the (120) Ti3Ru2OsP3 surface (Pnma, No. 62) was studied in r²SCAN+rVV10, where its electron work function equals 4.24 eV. Within G0W0 with the Bethe-Salpeter equation (from r²SCAN), SrCN2 (C2/m, No. 12) (remark: estimated for the indirect exciton, with the direct one at 5.54 eV) is found to have a calculated E_g^opt (G0W0+BSE) of 4.89 eV. CaScAsF2 (P3m1, No. 156) was studied in HSE06, where its calculated VBM–CBM gap equals 2.19 eV. Within r²SCAN+U, V3Si2O8 (Pc) is found to have a mean atomic volume of 10.1 Å^3/atom. Within HSE06, CsGaSBr2 (P-1, No. 2) is found to have a calculated VBM–CBM gap of 4.37 eV. Within r²SCANh, CdTiO3 (R3c, No. 161) is found to have a mean atomic volume of 11.2 Å^3/atom. Measurements on CdTiO3 (Pna21) find a volume of 11.03 Å³/atom (diffraction). Within r²SCAN+rVV10, GaSi2Se (P3m1, No. 156) is found to have a mean atomic volume of 22.4 Å^3/atom. Within r²SCAN+U, Cu2O(SeO3) (P213) is found to have a density ρ of 5.03 g/cc and an E_compound − E_competing phases of 2 meV per atom. Within r2SCAN, BiCl3 (C2/m, No. 12) is found to have a density ρ of 3.91 g/cc and an E_coh per atom of 2.69 eV per atom. Experiment gives BiCl3 (Pna21) a density of 4.75 g/cm³ (given as specific gravity) and a cohesive energy of 951.2 kJ/mol (298 K, enthalpy of atomisation at 298.15 K). Cd2ZnSe2S (Cmc2_1, No. 36) was studied in HSEsol, where its heat of formation equals -0.79 eV per atom. Within r2SCAN, Be4GaO4N (Imm2) is found to have a mean atomic volume of 7.8 Å^3/atom. the (110) ordered Mg0.5Zn0.5Br2 surface (Cmcm, No. 63) was studied in r2SCAN, where its valence band maximum below the vacuum level equals 7.26 eV. the (101) CuS2 surface (Pnnm, No. 58) was studied in r²SCAN+rVV10, where its surface energy per unit area equals 0.48 J m⁻². Mo3O7F2 (Amm2, No. 38) was studied in r2SCAN, where its shear modulus G equals 90 GPa and its tensile modulus equals 233 GPa. the (110) chalcopyrite BeCN2 surface (I-42d, No. 122) was studied in r²SCAN+rVV10, where its valence band maximum below the vacuum level equals 6.39 eV. Cs2ZrTe3 (P2_1/c, No. 14) was studied in r2SCAN, where its density ρ equals 4.78 g/cc, its E_compound − E_competing phases equals 12 meV per atom and its E_coh per atom equals 3.58 eV per atom.